Simulation summary

[LDA] NbIr in P4/mmm: incompressibility = 295 GPa [measured: bulk modulus 301 GPa (CuAu type)]
[PET-MAD-S 1.6 (machine-learned potential)] NbHfGe2 in #123: incompressibility = 141 GPa
[PET-OMAD-S+D3(BJ) (machine-learned potential)] Al2CaSe4 in #82: incompressibility = 36 GPa
[PET-OMat-S (machine-learned potential)] Cu2Ir in #139: incompressibility = 197 GPa
[PBEsol] trititanium aluminide in #194: incompressibility = 122 GPa [measured: bulk modulus 113 GPa]
[PBEsol] barium hexaboride in #221: incompressibility = 152 GPa
[PBEsol] Na3K5S4 in #215: incompressibility = 23 GPa
[PET-OMAD-S (machine-learned potential)] InAl2P2As in I-4m2: incompressibility = 71 GPa
[PET-OMAD-S (machine-learned potential)] rock-salt ZrN in Fm-3m: incompressibility = 240 GPa [measured: bulk modulus 248 GPa]
[PET-OMAD-S (machine-learned potential)] CdMgS2 in #160: incompressibility = 58 GPa
[PBEsol] AlCuAgTi in #99: incompressibility = 130 GPa
[PBEsol] GaBaGeH in #156: incompressibility = 49 GPa
[PBEsol] B2NP in #115, -1% biaxial strain in the (001) plane: incompressibility = 250 GPa
[EAM (force field)] alpha-titanium: incompressibility = 106 GPa [measured: bulk modulus 104 GPa (293 K)]
[PBEsol] InB3N4 in #215, +0.75% biaxial strain in the (001) plane: incompressibility = 268 GPa
[PBEsol] SnSi2 in #156: incompressibility = 68 GPa
[PET-OMAD-S (machine-learned potential)] ilmenite LN: incompressibility = 84 GPa [measured: LiNbO3 (trigonal, R3c): bulk modulus 114.9 GPa (single crystal, 293 K, Hill average of single-crystal constants, adiabatic, resonance)]
[PET-OMAD-S (machine-learned potential)] ZrSi2 in Cmcm: incompressibility = 126 GPa
[PET-OMat-S (machine-learned potential)] GaAlAs2 in P-4m2, on the lattice of GaAlP2: incompressibility = 107 GPa
[PBEsol] rock-salt sodium bromide in #225: incompressibility = 22 GPa [measured: bulk modulus 20 GPa (NaCl type, mean cation polyhedral modulus, equals crystal's by symmetry)]
[PET-OMAD-S (machine-learned potential)] SnSi3O8 in #71: incompressibility = 252 GPa
[PBEsol] MoWCSi in #156: incompressibility = 287 GPa
[PET-OMAD-S (machine-learned potential)] full-Heusler SnNi2Zr: incompressibility = 148 GPa
[PET-OMAD-S (machine-learned potential)] half-Heusler InLiGe: incompressibility = 46 GPa